{"formula": "NiIn2", "sg": "P-3m1", "xc": "DFT-PBEsol", "D_calc [g/cc]": 8.478, "⟨d_NN⟩ [angstrom]": 2.626, "unit-cell edge length a [angstrom]": 3.191, "unit-cell edge length c [angstrom]": 6.405, "average In-site bond length (3 nearest neighbors) [angstrom]": 2.626}
{"formula": "trigonal HfCrSb2", "sg": "P-3m1", "case": "+2% (0001) biaxial strain", "xc": "DFT-PBEsol", "V/N [Å^3/atom]": 21.9}
{"formula": "orthorhombic ordered Ge0.5Si0.5O2", "sg": "Imm2", "xc": "DFT-PBE", "remark": "doubtful: it includes the strain energy of another functional's geometry", "ΔE_f [eV per atom]": -2.09}
{"formula": "rhombohedral Pb3Mg2S3Se2", "sg": "R3m", "xc": "PET-OMat-S (machine-learned potential)", "remark": "without LO-TO splitting", "highest-frequency Γ mode without LO–TO splitting [cm⁻¹]": 301}
{"formula": "RuIr3Ni2Si3", "sg": "P3m1", "case": "-3% uniaxial strain along [0001]", "xc": "DFT (r2SCAN)", "unit-cell edge length a [angstrom]": 3.889, "unit-cell edge length c [angstrom]": 9.671, "D_calc [g/cc]": 11.53, "⟨d_NN⟩ [angstrom]": 2.345, "min. Si–1NN distance [angstrom]": 2.229, "maximum first-shell bond length around silicon [angstrom]": 2.667}
{"formula": "hexagonal ScMn6Ge6", "sg": "P6/mmm", "measured": "ordered moment 1.94 μB (for Mn, 300 K, neutron powder diffraction)", "xc": "DFT-PBEsol", "average DOS within approximately ±0.4 eV of the Fermi level [states/eV per atom]": 0.559, "spin polarization around the Fermi energy [%]": 7.41, "largest single-site spin moment (m_max) [μB]": 2.054}
{"formula": "Sc2ZrHfO7", "sg": "Cmc21", "xc": "SevenNet-0+D3(BJ) (machine-learned potential)", "ΔE_f [eV per atom]": -3.33}
{"formula": "Zn5SSe2Te2", "sg": "R3m", "xc": "PET-OMAD-S (machine-learned potential)", "ΔE_f [eV per atom]": -0.55}
{"formula": "Ge2PBr", "case": "sheet, +1% biaxial strain in its plane", "xc": "MACE-MPA-0 (machine-learned potential)", "E_strain [meV per atom]": 0.962, "mean in-plane 2D stress (positive = tensile) [N/m]": 0.690}
{"formula": "Cd3ZnO4", "sg": "P-1", "case": "Cm order", "xc": "DFT-PBE", "V/N [Å^3/atom]": 12.7}
{"formula": "SiO2", "sg": "P6222", "measured": "SiO2 (amorphous): electron mass 0.5 m_e (film, tunnelling effective mass, thermally grown thin oxide, Fowler-Nordheim tunnelling)", "xc": "GLLB-SC", "CBM effective mass [m₀]": 0.56}
{"formula": "trigonal RuPdNiSi6", "sg": "P3m1", "xc": "PET-OMat-S (machine-learned potential)", "remark": "without LO-TO splitting", "highest-frequency Γ mode without LO–TO splitting [cm⁻¹]": 348}
{"formula": "CdIn2Se2Te2", "sg": "Ama2", "xc": "MACE-MPA-0 (machine-learned potential)", "ΔE_f [eV per atom]": -0.49}
{"formula": "tetragonal BaPbSn2O6", "sg": "P4/mmm", "case": "+1.2% [100]/[001] shear strain", "xc": "DFT-PBEsol", "⟨d_NN⟩ [angstrom]": 2.214, "min. Ba–1NN distance [angstrom]": 2.904, "maximum first-shell bond length around barium [angstrom]": 2.930}
{"formula": "cubic K2SnCl6", "measured": "volume 27.45 Å³/atom (diffraction)", "xc": "DFT-PBEsol", "V/N [Å^3/atom]": 27.3}
{"formula": "rhombohedral Li4GaBSb2", "sg": "R-3m", "case": "at 6 GPa", "xc": "DFT-PBE", "unit-cell edge length a [angstrom]": 4.416, "unit-cell edge length c [angstrom]": 43.12, "D_calc [g/cc]": 4.813, "⟨d_NN⟩ [angstrom]": 2.604, "min. Sb–1NN distance [angstrom]": 2.568, "maximum first-shell bond length around antimony [angstrom]": 3.167}